Calculated properties

Q: What does DFT-PBEsol give for Ga₃Pt₂ in P6₃/mmc, #194?
A: The density is 11.74 g/cm³ and the states at Fermi level is 0.47 per eV per atom.

Q: What does DFT-PBEsol give for Al₃CuDy in I4mm, #107?
A: The volume is 17.7 Å³ per atom.

Q: What does DFT-HSE06 give for Sc₂Te₃ in Fddd, #70?
A: The volume is 30.1 Å³ per atom.
Experimentally, Sc2Te3 (Fddd) has a volume of 29.41 Å³/atom (298 K, diffraction).

Task: estimate the DFT-r2SCAN result for K₅O(012) surface in Pmmn, #59.
Answer: work function 2.31 eV

Q: What does DFT-r2SCAN give for AgGaOS in P21/c?
A: The formation energy is -1.01 eV per atom.

Task: estimate the DFT-HSE06 result for HgCd3Se4 in P63mc.
Answer: computed band gap 1.12 eV

Q: What does DFT-r2SCAN give for Au₅PdK₄ in C2/m, #12?
A: The width of the hyperbolic range of photon energy is 0.15 eV, the chroma C* is 6, the lightness L* is 75, the redness a* is -1, the yellowness b* is 6 and the least plasma energy over polarisations is 2.06 eV.

Q: What does r2SCAN, from the Fermi surface give for YScTe2 in P-3m1?
A: The mean plasma frequency is 3.15 eV.

Task: estimate the DFT-HSE06 result for Rh₃BiO₆ in C2/m, #12.
Answer: computed least direct gap 2.51 eV

Q: What does PET-MAD, anharmonic (SCPH), on a structure that the potential relaxed and DFT didn't give for Ag4AsTe4I in I-4 (temperature: 600)?
A: The lowest static frequency in the superlattice at 600 K by SCPH in a learned potential is 13 cm⁻¹, the static frequency of the softest mode that doubles the cell at 600 K by SCPH in a learned potential is 13 cm⁻¹, the static frequency of the lowest optical mode at Γ at 600 K by SCPH in a learned potential is 29 cm⁻¹, the static frequency of the lowest optical mode at Γ, if it's polar, at 600 K by SCPH in a learned potential is 29 cm⁻¹, the anharmonicity σ, with zero-point motion, at 600 K by SCPH in a learned potential is 0.51 and the volume at 600 K by SCPH in a learned potential is 31.19 Å³ per atom.

Q: What does r2SCAN+U give for MoLaO₃ in R3̄, #148?
A: The formation energy is -2.77 eV per atom.

Task: estimate the DFT-r2SCAN result for Cu₃Ag₃P₂S₈(011̄) surface in P1, #1.
Answer: surface energy 0.19 J/m²

Task: estimate the DFT-r2SCAN result for Mn2AsTe in P-6m2.
Answer: volume 20.9 Å³ per atom

Q: What does r2SCAN's bands fitted to HSE06's (with spin-orbit coupling) give for Zn2Si2SbAs3 in C2?
A: The band gap of the bands used, in HSE06 with spin-orbit coupling is 1.29 eV.

Q: What does r2SCAN+U give for W₅TeO₁₈ in P3̄, #147?
A: The density is 7.27 g/cm³ and the energy above competing phases is 27 meV/atom.

Q: What does DFT-r2SCAN give for Sc₅Si₆ in Cmmm, #65?
A: The volume is 17.8 Å³ per atom.